Simulation summary

- HfTi$_{3}$Si$_{8}$ (space group C222), biaxially strained by -3.6% in the (001) plane: PET-MAD-S 1.6 (machine-learned potential) strain energy 50.48 meV/atom, half-trace of the in-plane stress tensor (compression negative) -17.03 GPa
- Ga$_{4}$TeSe$_{2}$S (space group P3m1): LDA average volume per atom 24.2 Å³/atom
- AuCu$_{3}$Sn$_{4}$ (space group Pmma): PET-MAD-S 1.6 (machine-learned potential) formation energy 0.01 eV/atom
- ScInGa$_{2}$O$_{6}$ (space group R3): mBJ (remark: doubtful) harmonic mean of the directional hole effective masses 2.286 m0
- InFeO3 (space group R3c), spins ferromagnetic: WC average DOS within approximately ±0.2 eV of the Fermi level 0.636 states/eV per atom, spin polarisation near the Fermi level -59.05 %, largest atomic spin magnetic moment 2.420 μB
- Pt$_{2}$NiCu$_{3}$ (space group P$\bar{3}$m1): PBEsol (remark: doubtful: it includes the strain energy of another functional's geometry) formation energy -0.02 eV/atom
- In3ScO6 (space group R3): revTPSS calculated lowest direct bandgap 2.161 eV
- BaPbF4 (space group R-3m): PBE C$_{33}$ 89.50 GPa, C$_{44}$ 23.61 GPa, Voigt-Reuss-Hill Poisson ratio ν$_{VRH}$ 0.334, polycrystalline longitudinal sound velocity 3.854 km/s, polycrystalline shear wave velocity 1.924 km/s, elastic Debye temperature θ$_{D}$ 240.1 K
- ZrP (space group Fm-3m): PBEsol theoretical density 5.663 g/cm³, mean NN distance 2.617 Å, lattice parameter along the a axis 5.233 Å, average nearest-neighbor distance at the 6-coordinate P site 2.617 Å; vs measured: density = 5.43 g/cm³ (α, X-ray), a = 5.27 Å (NaCl type)
- Cs2SnI6 (space group Fm-3m), -3% biaxial strain in the (001) plane, other dimensions held: HSE06+D3(BJ) calculated lowest direct bandgap 0.417 eV
- Co$_{3}$InFeO$_{6}$ (space group Cm): PBE+U average volume per atom 12.3 Å³/atom
- InBi (space group P4/nmm): PBE+D3(BJ) calculated E$_{gap}$ 0.00 eV
- Cu$_{3}$In$_{2}$AlO$_{6}$ (space group C2/m): PBEsol0 calculated E$_{gap}$ 2.67 eV
- SnSi$_{3}$Ge$_{4}$ (space group P3m1), biaxially strained by +1.2% in the (0001) plane: MACE-MPA-0 (machine-learned potential) average volume per atom 23.9 Å³/atom
- Sr$_{2}$BiTaO$_{6}$ (space group Amm2): WC formation energy -2.53 eV/atom
- 2H-SiGe, biaxially strained by +1.6% in the (10$\bar{1}$0) plane: PBEsol lowest optical phonon frequency at Γ (imaginary shown as negative) 69.75 cm^-1
- BC2N (space group P2221), -0.8% biaxial strain in the (010) plane: PBEsol average volume per atom 5.8 Å³/atom
- Ge$_{2}$As$_{2}$Te$_{5}$ (space group P$\bar{3}$m1), P$\bar{3}$m1 ordering, 0% unlike pairs: LDA (remark: doubtful: it includes the strain energy of another functional's geometry) energy per atom referenced to the P$\bar{3}$m1-ordered phase with 29% unlike pairs 20.66 meV/atom
- MnSe (space group R$\bar{3}$m), 2 GPa: PBE average volume per atom 19.1 Å³/atom; vs measured: MnSe (P63mc) at ambient pressure: volume = 24.70 Å³/atom (diffraction)
- AuIn (space group P4/mmm), optimized from a Cmmm geometry: PBE formation energy -0.12 eV/atom; vs measured: AuIn (phase not stated): formation enthalpy = -10.8 kcal/mol, or -0.234 eV/atom (298.15 K)
- Ge$_{4}$SiC$_{3}$ (space group P3m1): GFN1-xTB (tight binding) average volume per atom 15.5 Å³/atom
- HfW$_{4}$NbC$_{6}$ (space group P3m1): PBEsol theoretical density 13.99 g/cm³, mean NN distance 2.183 Å, lattice parameter along the a axis 3.115 Å, lattice constant c 15.24 Å, average nearest-neighbor distance at the 6-coordinate W site 2.182 Å
- LaCu$_{3}$Sn$_{2}$ (space group P6/mmm): PET-OMat-S (machine-learned potential) C$_{44}$ 31.59 GPa, Voigt-Reuss-Hill Poisson ratio ν$_{VRH}$ 0.344, polycrystalline longitudinal sound velocity 3.774 km/s, polycrystalline shear wave velocity 1.840 km/s, elastic Debye temperature θ$_{D}$ 225.9 K
- Ge2OF2 (space group C2/m): r²SCAN (remark: doubtful: it includes the strain energy of another functional's geometry) formation energy -1.83 eV/atom
- Cu5Hg (space group P3m1): PBE average DOS within approximately ±0.4 eV of the Fermi level 0.310 states/eV per atom
- NbMn2Al (space group Fm-3m): PBE theoretical density 7.088 g/cm³, mean NN distance 2.595 Å, lattice parameter along the a axis 5.994 Å, average nearest-neighbor distance at the 8-coordinate Mn site 2.595 Å
- TiNbS$_{4}$ (space group R$\bar{3}$m): PET-OMat-S (machine-learned potential) formation energy -0.75 eV/atom
- SnMoS$_{4}$ (space group P$\bar{6}$m2): vdW-DF-C09 formation energy -0.64 eV/atom
- Sc$_{2}$GaN$_{3}$ (space group Immm): PET-OMat-S (machine-learned potential) lowest optical phonon frequency at Γ (imaginary shown as negative) 56.68 cm^-1
- NaBaCeSbO6 (space group F-43m), -1.5% uniaxial strain along [111]: PBEsol (remark: doubtful: the cells may differ in a second way, such as a distortion that only some of them made, so their differences needn't come from the stated change) mean NN distance 2.183 Å, shortest Ce–neighbor distance in the first coordination shell 2.193 Å, distance from Ce to its farthest first-shell neighbor 2.204 Å
- Ba$_{2}$SnTiO$_{6}$ (space group P4/mmm), biaxially strained by +1% in the (110) plane: PBEsol strain along the (110) plane normal -0.602 %
- CuPt-ordered Ga$_{2}$PAs: WC (remark: doubtful: it includes the strain energy of another functional's geometry) energy relative to the ordered P$\bar{4}$m2 structure 1.477 meV/atom